formula; symmetry; system; observed; functional; remark; result
SrPTe3; P21/c; N on P's site; -; r2SCAN+rVV10 with HSE06 band edges; -; emission width at 300 K (hole capture at charge -1) 0.45 eV
Cu2CdGeSe2S2; Fmm2; Se vacancy, in the growth that favours it most; -; r2SCAN with HSE06 band edges; further charges may be stable; formation energy with Fermi level at valence band top (charge 0) 1.31 eV
zinc telluride (ZnTe); -; H interstitial migration, -1 charge state; -; r²SCAN; -; migration barrier (in all three dimensions) 1.05 eV
sulvanite-type copper vanadium telluride; P-43m, #215; (100)-oriented surface, half a plane of Cu termination above 2 Te, from the bulk band edges; -; HSE06; -; ionization potential 4.6 eV
Sr3Ga2P4; C2/c, #15; Ga antisite on the P site, Wyckoff site 8f, x = 0.12, y = 0.32, z = 0.02; -; r2SCAN with HSE06 band edges; -; "transition level above valence band (-1/-2) 1.44 eV; transition level below conduction band (-1/-2) 0.33 eV"
gallium mononitride (GaN); -; substitutional Ge impurity at the Ga site paired with a substitutional Sc impurity at the Ga site; -; r²SCAN; -; binding energy (positive if they attract) (Ge_Ga(+1) + Sc_Ga(0) → Ge_Ga–Sc_Ga(+1)) 0.03 eV
RuAsSe; P2_1, #4; substitutional O impurity at the Se site, lattice site 2a (0.16 0.37 0.57), growth environment most favourable for its incorporation; -; r2SCAN with HSE06 band edges; -; formation energy with Fermi level in mid gap 1.48 eV
Dy2Au2In; P4/mbm, #127; (110)-oriented surface, half a plane of In termination above Dy; -; r²SCAN; -; surface energy 1.3 J/m²
YCuOTe; P4/nmm, #129; (101)-oriented surface, Y termination above CuO, from the bulk band edges; -; HSE06; -; ionization potential 3.6 eV
β1-Cu3Al; -; (110)-oriented surface, Cu3Al termination above Cu3Al; -; r²SCAN; -; surface energy 1.6 J/m²
Han purple (BaCuSi2O6); I4/mmm, #139; (001)-oriented surface, half a plane of Ba termination above CuO4; -; r²SCAN; -; outer atoms move out from slab middle (Ba) -0.53 Å
ScNbIr2Sb2; Pmn2_1, #31; (010)-oriented surface, ScSb termination above Ir; -; r²SCAN; -; "outer atoms move out from slab middle (Sc) -0.08 Å; outer atoms move out from slab middle (Sb) 0.14 Å"
β-silver gallate; -; (110)-oriented surface, Ag termination above Ag and O, from the bulk band edges; -; r²SCAN; -; electron affinity 4.9 eV
3R-MoSe2; R3m; F on Se's site, site 3a at 0 0 0.25, in the growth that favours it most; -; r2SCAN+rVV10 with HSE06 band edges; -; "formation energy with Fermi level at valence band top (charge +1) 0.76 eV; formation energy with Fermi level at valence band top (charge 0) 1.53 eV; formation energy with Fermi level at valence band top (charge -1) 2.81 eV"
L21 Fe2NbAl; -; (100)-oriented surface, half a plane of Fe termination above NbAl, from the bulk band edges; -; r²SCAN; -; ionization potential 4.2 eV
yttrium sesquioxide (Y2O3); -; C interstitial migration, bixbyite, +4 charge state; -; CCSD(T) embedded in RPA+; this method missed its lab check; migration barrier (in all three dimensions) 2.11 eV
Cu2CdSnTeS3; I-42m, #121; random substitutional alloy; -; HSE06; -; "calculated band gap with spin-orbit coupling 0.86 eV; calculated gap bowing 0.54 eV; bowing with spin-orbit coupling 0.34 eV"
Ag2Al2TeS3; C2, #5; substitutional Ni impurity at the Al site; -; r2SCAN with HSE06 band edges; further charges may be stable; "unpaired electrons (charge 0) 3; unpaired electrons (charge -1) 2"
beta-Si3N4; P63/m; Al on Si's site next to B on Si's site; -; HSE06; -; "net spin moment (charge 0) 0 μB; net spin moment (charge -1) 1 μB; net spin moment (charge -2) 0 μB"
hafnium(IV) sulfide (HfS2); P2_1/m, #11; (101)-oriented surface, S termination above S and Hf; -; r²SCAN; -; tensile surface stress averaged over directions 1.3 N/m
Ti2Pd2AlSb; I-42d; Sn on Sb's site; -; r2SCAN with HSE06 band edges; -; "transition level above valence band (0/-1) 0.09 eV; transition level below conduction band (0/-1) 0.78 eV"
Sc5Se6; C2/m; neutral Se vacancy, site 4i at 0.25 0 0.75, Se-rich; -; r²SCAN; -; defect formation energy 4.4 eV
eulytine (bismuth orthosilicate); -; -; volume = 14.32 Å³/atom (diffraction); r²SCAN; -; volume 14 Å³ per atom
HfVGe; I4/mmm, #139; (001)-oriented surface, Hf termination above Ge; -; r²SCAN; -; surface energy 2.0 J/m²